First-principles data

Compound & Symmetry & System & Theory & Remark & Volume per atom [Å³ per atom] & measured \\
\hline
Br4 Ra1 Sr1 & No. 166 & +1% equibiaxial strain in (0001) & r²SCAN & - & 38 & - \\
Au1 Cu1 Ga1 Mg1 & No. 216 & - & r²SCAN & - & 15 & - \\
In4 Lu3 Sc1 & No. 139 & - & optPBE-vdW & - & 25 & - \\
Ag2 C2 N2 O1 S1 & No. 6 & - & MACE-MPA-0+D3(BJ) (machine-learned potential) & doubtful: it relaxed to a cell whose proportions differ from the given one's by over 8% & 17 & - \\
Au2LiZn4 & R-3m & - & PET-MAD-S 1.6 (machine-learned potential) & - & 16 & - \\
Mo2SiGe & Amm2 & - & optB88-vdW & - & 15 & - \\
Co4 Lu1 Y3 & No. 8 & pressurized to 7.5 GPa & PBEsol & - & 17 & - \\
Cr1 N1 Zr1 & No. 129 & - & MACE-MPA-0 (machine-learned potential) & - & 12 & - \\
Na1 Sb1 Se2 & No. 166 & - & PBEsol+D3(BJ) & - & 25 & - \\
Co1 Ga1 & No. 166 & - & r²SCAN & - & 11 & Co1 Ga1 (Pm-3m): volume 11.92 Å³/atom (diffraction) \\
Ir2 Zn1 Zr1 & No. 123 & +1.5% equibiaxial strain in (110) & vdW-DF3-opt1 & - & 16 & - \\
C4 Ta3 Zr1 & No. 47 & - & LDA & - & 11 & - \\
NSe2O & P-1 & - & HSE06+D3(BJ) & - & 19 & - \\
Au5 Pd1 & No. 123 & - & r²SCAN+rVV10 & - & 17 & - \\
In1 Ni2 Sn5 Sr2 & No. 38 & - & PBEsol & - & 24 & - \\
N1 W3 & No. 182 & - & PBEsol & - & 13 & - \\
La1 Ni1 & No. 63 & - & PET-MAD-S 1.6 (machine-learned potential) & - & 22 & - \\
Ti5Al & Cmmm & - & SevenNet-l3i5 (machine-learned potential) & - & 17 & - \\
Pb4 S3 Se1 & No. 12 & - & PET-OMat-S (machine-learned potential) & - & 28 & - \\
YCuSnS3 & P21/m & - & r²SCAN & - & 22 & - \\
Ga1 In1 S2 & No. 15 & - & PBEsol & - & 23 & - \\
Si3 Sn1 & No. 166 & - & MACE-MPA-0 (machine-learned potential) & - & 24 & - \\
Pt2 Se5 Te1 Zr1 & No. 8 & - & r²SCAN+D3(BJ) & - & 24 & - \\
chalcopyrite CuGaSe2 & I-42d & - & CHGNet 0.3.0+D3(BJ) (machine-learned potential) & - & 22 & volume 21.76 Å³/atom (293 K, diffraction) \\
Bi1 Ga1 Se4 & No. 65 & - & SevenNet-l3i5 (machine-learned potential) & - & 28 & - \\
TiW2Sn & Ama2 & - & PBEsol & - & 16 & - \\
Lu3CoNi2 & P4/mmm & - & r²SCAN & - & 18 & - \\
S1 Te3 Zn4 & No. 160 & - & HSEsol & - & 26 & - \\
Cd1 Hg1 Se4 Zn2 & No. 111 & - & SOGGA & - & 25 & - \\
cubic Laves phase TiCo2 & - & - & r²SCAN & - & 12 & volume 12.55 Å³/atom (diffraction) \\
2H-WS2 & P63/mmc & - & optB86b-vdW & - & 18 & volume 17.68 Å³/atom (diffraction) \\
In5 Sb3 Sn1 Te1 & No. 1 & uniaxial strain ∥ [010]: -3.6% & PBEsol & - & 35 & - \\